Relaxed structures from a DFT study of 2H-MoS2 (P63/mmc) with Ru on 4.17% of the Mo sites (7.7×10²⁰ cm⁻³); bulk layered crystal, periodic array of neutral dopants, at the undoped r2SCAN+rVV10 lattice

They can include metastable forms, forms that only their symmetry keeps from distorting, and reference structures, such as a clean host or a free molecule. Many lattices were held, and may come from another functional.

A doped cell (23 Mo, 1 Ru and 48 S atoms), relaxed in r2SCAN+rVV10 on the undoped crystal's lattice:
72
Lattice="0 10.9923 0 -9.5196 5.4962 0 0 0 12.4361" pbc="T T T"
S -6.334 3.668 1.535
S 0 3.781 1.517
S 0 9.12 1.54
S -3.186 9.164 1.535
S -1.474 0.931 1.624
S -3.165 3.666 1.558
S -8.046 6.428 1.624
S -4.799 6.416 1.55
S -1.616 6.439 1.554
S -6.354 9.162 1.558
S -7.904 11.936 1.554
S -4.721 11.913 1.55
Mo -3.14 1.829 3.111
Ru 0 2.107 3.113
Mo -4.767 4.589 3.11
Mo -1.578 4.621 3.111
Mo -6.379 7.325 3.111
Mo -3.214 7.346 3.11
Mo 0 7.325 3.11
Mo -1.572 9.983 3.11
Mo -7.942 10.117 3.111
Mo -4.752 10.085 3.11
Mo -6.305 12.843 3.11
Mo -7.947 15.479 3.11
S -1.474 0.931 4.598
S -8.045 6.427 4.598
S -6.333 3.667 4.685
S -3.166 3.666 4.662
S 0 3.783 4.707
S -4.798 6.416 4.67
S -1.616 6.44 4.666
S 0 9.119 4.68
S -6.354 9.162 4.662
S -3.186 9.163 4.685
S -7.904 11.936 4.666
S -4.722 11.912 4.67
S 0 1.826 7.765
S -4.759 4.571 7.765
S -1.588 4.573 7.765
S -6.349 7.319 7.764
S -3.175 7.32 7.765
S 0 7.319 7.765
S -7.932 10.069 7.765
S -4.76 10.068 7.765
S -1.586 10.069 7.765
S -6.345 12.816 7.765
S -3.171 12.815 7.764
S -7.934 15.565 7.765
Mo -3.173 3.655 9.323
Mo 0 3.657 9.323
Mo -7.934 6.405 9.323
Mo -4.761 6.404 9.323
Mo -1.587 6.404 9.323
Mo -6.347 9.151 9.323
Mo -3.173 9.152 9.323
Mo 0 9.152 9.323
Mo -7.932 11.9 9.323
Mo -4.758 11.9 9.323
Mo -1.585 11.901 9.323
Mo -6.346 14.648 9.323
S 0 1.826 10.881
S -4.759 4.571 10.881
S -1.588 4.573 10.881
S -6.349 7.319 10.882
S -3.175 7.32 10.881
S 0 7.319 10.881
S -7.932 10.069 10.881
S -4.76 10.068 10.881
S -1.586 10.069 10.881
S -6.345 12.816 10.881
S -3.171 12.815 10.882
S -7.934 15.565 10.881

A doped cell (23 Mo, 1 Ru and 48 S atoms, net moment 2 μB), relaxed in r2SCAN+rVV10 on the undoped crystal's lattice:
72
Lattice="0 10.9923 0 -9.5196 5.4962 0 0 0 12.4361" pbc="T T T"
S -6.341 3.663 1.545
S -4.756 6.408 1.545
S -1.585 6.417 1.545
S -3.178 9.159 1.545
S -7.935 11.913 1.545
S -4.763 11.904 1.545
S -1.572 0.924 1.576
S 0 3.647 1.576
S -3.174 3.664 1.551
S -7.948 6.421 1.576
S -6.346 9.161 1.551
S 0 9.16 1.551
Ru 0 1.832 3.109
Mo -4.76 4.58 3.109
Mo -1.604 4.601 3.109
Mo -6.32 7.333 3.109
Mo -3.173 7.328 3.109
Mo 0 7.328 3.109
Mo -7.916 10.097 3.109
Mo -4.76 10.076 3.109
Mo -1.596 10.051 3.109
Mo -6.346 12.824 3.109
Mo -3.2 12.829 3.109
Mo -7.924 15.547 3.109
S -1.572 0.924 4.642
S 0 3.647 4.642
S -7.948 6.421 4.642
S -6.341 3.663 4.673
S -3.174 3.664 4.667
S -4.756 6.408 4.673
S -1.585 6.417 4.673
S -6.346 9.161 4.667
S -3.178 9.159 4.673
S 0 9.16 4.667
S -7.935 11.913 4.673
S -4.763 11.904 4.673
S -3.173 1.831 7.768
S 0 1.832 7.769
S -7.933 4.581 7.768
S -4.759 4.58 7.769
S -1.586 4.58 7.768
S -6.347 7.328 7.768
S -3.173 7.328 7.769
S 0 7.329 7.769
S -7.934 10.076 7.768
S -4.76 10.076 7.769
S -1.587 10.077 7.768
S -6.346 12.824 7.769
Mo -1.586 0.916 9.327
Mo -6.346 3.664 9.327
Mo -3.172 3.664 9.327
Mo 0 3.664 9.327
Mo -7.933 6.412 9.327
Mo -4.76 6.412 9.327
Mo -1.586 6.412 9.327
Mo -6.347 9.16 9.327
Mo -3.173 9.16 9.327
Mo 0 9.161 9.327
Mo -7.933 11.908 9.327
Mo -4.76 11.908 9.327
S -3.173 1.831 10.886
S 0 1.832 10.885
S -7.933 4.581 10.886
S -4.759 4.58 10.885
S -1.586 4.58 10.886
S -6.347 7.328 10.886
S -3.173 7.328 10.885
S 0 7.329 10.885
S -7.934 10.076 10.886
S -4.76 10.076 10.885
S -1.587 10.077 10.886
S -6.346 12.824 10.885
